Computed values

ordered FrTlI₁.₅Br₀.₅ in Pm / LC-ωPBE / calculated Eg (direct): 8.377 eV
AgTaO3 in R-3c / DD-r2SCANH / calculated Eg (direct): 3.385 eV
TlMgInCl₆ in P312 / vdW-DF2 / calculated Eg (direct): 2.852 eV
beta′-MoO₃ in P2₁/c, +1% biaxial strain in the (001) plane / DD-r2SCANH / calculated Eg (direct): 2.794 eV; vs experiment: MoO3 (orthorhombic alpha-MoO3, Pnma): smallest direct gap 3.2 eV (nanostructure, diffuse reflectance spectroscopy)
Na2HgSiS4 in I-42m, -4.5% uniaxial strain along [110], other dimensions held / HSE06 / calculated Eg (direct): 2.846 eV / strain energy per atom: 12.66 meV/atom / uniaxial stress (tension positive): -3.784 GPa
ZrPtGe in F-43m / TM / calculated Eg (direct): 1.865 eV
ordered Mg₀.₅Hg₀.₂₅Zn₀.₂₅Te in Pmm2, -0.8% biaxial strain in the (100) plane / WC / calculated Eg (direct): 0.945 eV
LiI in P-3m1 / DD-r2SCANH / calculated Eg (direct): 6.695 eV; vs experiment: LiI (Fm-3m): optical gap 5.94 eV (lowest exciton peak)